Calculated properties

| formula | space group | method | result | experiment |
|---|---|---|---|---|
| BaMnO3 | P63mc | DFT-PBEsol | length of lattice vector a 5.641 Å; length of lattice vector c 4.862 Å | a = 5.7, c = 4.816 Å (powder X-ray diffraction) |
| Sn₃GeSi₄C₈ | R3m, rhombohedral | HSE06@PBE | calculated band gap 1.68 eV | - |